{"formula": "BN", "sg": "P-6m2, hexagonal", "case": "2D form, 3 layers thick", "measured": "BN (cubic, F-43m): electron affinity = -0.3 eV", "xc": "HSE06@PBE", "electron affinity [eV]": 0.83}
{"formula": "ordered Bi2S1.5Te1.5", "sg": "C2/m, monoclinic", "case": "2D form, 2 layers thick", "xc": "LDA", "electron affinity [eV]": 5.25}
{"formula": "Al5GaAs6", "sg": "P31m", "case": "(10-10) surface, 12.1 Å film", "xc": "HSE06@PBE", "electron affinity [eV]": 3.74}
{"formula": "α-quartz GeO2", "sg": "P3121", "case": "(0001) surface, 13.3 Å film", "xc": "PBEsol+SOC", "electron affinity [eV]": 4.88}
{"formula": "ordered AlP0.5Sb0.5(11-20) surface", "sg": "R3m, rhombohedral", "case": "16.6 Å thick", "xc": "r²SCAN", "electron affinity [eV]": 4.20}
{"formula": "W2S3Se", "sg": "Pmn21", "case": "sheet, 2 layers", "xc": "rev-vdW-DF2", "remark": "doubtful", "electron affinity [eV]": 3.79}
{"formula": "orthorhombic GeS", "sg": "Pnma, orthorhombic", "case": "2D form, 3 layers thick", "measured": "GeS (Pnma): electron affinity = 4.11 eV (photoemission ionisation energy minus band gap)", "xc": "rev-vdW-DF2", "electron affinity [eV]": 3.76}
{"formula": "CdI2", "case": "sheet", "xc": "PBE", "electron affinity [eV]": 3.94}
{"formula": "Ag2AsKO4(100) surface", "sg": "I-42m, tetragonal", "case": "11.8 Å thick", "xc": "revPBE+D3(BJ)", "electron affinity [eV]": 4.41}
{"formula": "ZnO", "sg": "F-43m", "case": "(110) surface, 8.2 Å film", "measured": "ZnO (wurtzite, P63mc): electron affinity = 4.35 eV", "xc": "PBE", "electron affinity [eV]": 4.74}
{"formula": "AlAs3In2(100) surface", "sg": "I-4m2, tetragonal", "case": "10.5 Å thick", "xc": "PBE", "electron affinity [eV]": 4.11}
{"formula": "MgGeN2", "sg": "P3m1", "case": "(11-20) surface, 8.0 Å film", "xc": "PBEsol", "electron affinity [eV]": 4.17}
{"formula": "B1 BaSe(001) surface", "case": "6.7 Å thick", "measured": "BaSe (cubic, Fm-3m): electron affinity = 0.95 eV (298 K)", "xc": "PBE+D3", "electron affinity [eV]": 2.01}
{"formula": "β-InSe", "case": "2D form, 1 ML", "measured": "InSe (layered, R3m): electron affinity = 4.45 eV (few layers)", "xc": "LDA", "electron affinity [eV]": 4.46}
{"formula": "AlGa2P3(100) surface", "sg": "Imm2, orthorhombic", "case": "3.9 Å thick", "xc": "HSE06@PBE", "electron affinity [eV]": 3.43}
{"formula": "GaInO3(11-20) surface", "sg": "R3c, rhombohedral", "case": "7.9 Å thick", "xc": "PBEsol", "electron affinity [eV]": 5.49}